{"formula": "Rb2LuHfO3N", "sg": "Pnma, No. 62", "xc": "r²SCAN+rVV10", "calculated band gap [eV]": 2.89}
{"formula": "Sr4Sb6O19", "sg": "Pn-3", "xc": "HSE06", "calculated band gap [eV]": 4.05}
{"formula": "KTl3MnV2TeO12", "sg": "P1, No. 1", "xc": "HSE06", "calculated band gap [eV]": 2.63}
{"formula": "Mg13Cd7Zn14SiSe35", "sg": "P1, No. 1", "xc": "HSEsol", "calculated band gap [eV]": 1.24}
{"formula": "Rb2HgF4", "sg": "Cmce, No. 64", "xc": "HSE06", "calculated band gap [eV]": 3.73}
{"formula": "LiGdAg3Ir3(SO4)8", "sg": "P-1, No. 2", "xc": "HSE06", "calculated band gap [eV]": 3.61}
{"formula": "TlPr7V4O16(AsO4)4", "sg": "I-42m, No. 121", "xc": "HSE06", "remark": "4f levels left out", "calculated band gap [eV]": 3.34}
{"formula": "Mg4N2S", "sg": "Fd-3m, No. 227", "xc": "HSE06", "calculated band gap [eV]": 3.33}
{"formula": "Sc4GaS2", "sg": "Cmcm, No. 63", "xc": "HSE06", "calculated band gap [eV]": 0.00}
{"formula": "Hg2TlI", "sg": "I4/mmm, No. 139", "xc": "HSE06 with spin-orbit coupling", "calculated band gap [eV]": 0.00}
{"formula": "Y3Ni", "sg": "Cmcm, No. 63", "xc": "r2SCAN", "calculated band gap [eV]": 0.00, "measured": "Y3Ni (Pnma): band gap = 0 eV (metallic, no gap)"}
{"formula": "Ni2Cu2Zn3Sn", "sg": "I-42d, No. 122", "xc": "HSE06", "calculated band gap [eV]": 0.00}
{"formula": "IrIn15Sb16", "sg": "I-4m2, No. 119", "xc": "HSE06", "calculated band gap [eV]": 0.00}
{"formula": "In11IrSi12Se36", "sg": "P321, No. 150", "xc": "HSE06+D3", "calculated band gap [eV]": 1.60}
{"formula": "ordered Ba0.5Sr0.5Be2N2", "sg": "P4/nbm, No. 125", "xc": "HSE06", "calculated band gap [eV]": 2.66}
{"formula": "ordered Zn2Ga0.5Al0.5AsSe2", "sg": "C222, No. 21", "xc": "G0W0 with spin-orbit coupling", "calculated band gap [eV]": 2.16}